[r²SCAN] orthorhombic Au2 Ge1 S2 Se2 Zn1 (space group Fmm2): volume per atom = 22.8 Å3/atom
[LDA] L21 NbCo2Al: near-Fermi-level density of states (DOS, window half-width ≈ 0.2 eV) = 0.725 states/eV per atom, average Fermi velocity = 2.300 10⁵ m/s, spin polarization P close to the Fermi level = 2.76 %, largest on-site spin moment = 0.827 Bohr magnetons [expt.: ordered moment = 0.67 μB (for Co)]
[r²SCAN] tetragonal As2 Hf1 Mn2 (space group I4/mmm), on the lattice of HfMn2P2: average nearest-neighbor distance = 2.334 angstrom, mean distance between the arsenic site and the 5 closest atoms = 2.207 angstrom
[GAM] cubic Cs2 H6 Si1 (space group Fm-3m): formation energy from the elements = -0.13 eV per atom
[GGA-PBEsol] Ru3Co (space group Pmm2): near-Fermi-level density of states (DOS, window half-width ≈ 0.2 eV) = 1.023 states/eV per atom, average Fermi velocity = 3.795 10⁵ m/s, spin polarization P close to the Fermi level = 2.45 %, largest on-site spin moment = 0.376 Bohr magnetons
[MACE-MPA-0+D3(BJ) (machine-learned potential)] Ca3In2O6 (space group I4/mmm): minimum optical phonon frequency ω_min at the Γ point (imaginary modes negative) = -157.7 cm^-1
[LDA] La4AsSe7 (space group P-4m2): theoretical E_gap = 0.00 eV
[GGA-PBEsol] Ba4SrTe5 (space group R-3m): electron effective mass = 0.35 m_e
[r²SCAN+rVV10] Ni2CrSe4 (space group P-42m): near-Fermi-level density of states (DOS, window half-width ≈ 0.2 eV) = 1.050 states/eV per atom
[PET-OMat-S (machine-learned potential)] La2CoAg (space group R-3m): minimum optical phonon frequency ω_min at the Γ point (imaginary modes negative) = 63.91 cm^-1
[GGA-PBEsol] orthorhombic Fe1 Mn1 Ni4 Pt2 (space group Pmm2), -1.6% biaxial strain in the (001) plane: near-Fermi-level density of states (DOS, window half-width ≈ 0.2 eV) = 0.891 states/eV per atom, spin polarization P close to the Fermi level = -14.96 %, largest on-site spin moment = 3.326 Bohr magnetons, strain energy Es = 5.911 meV/atom, average in-plane stress (tensile positive) = -4.770 GPa
[MACE-MPA-0 (machine-learned potential)] HAlTeO5 (space group C2/c): bulk elastic modulus = 65 GPa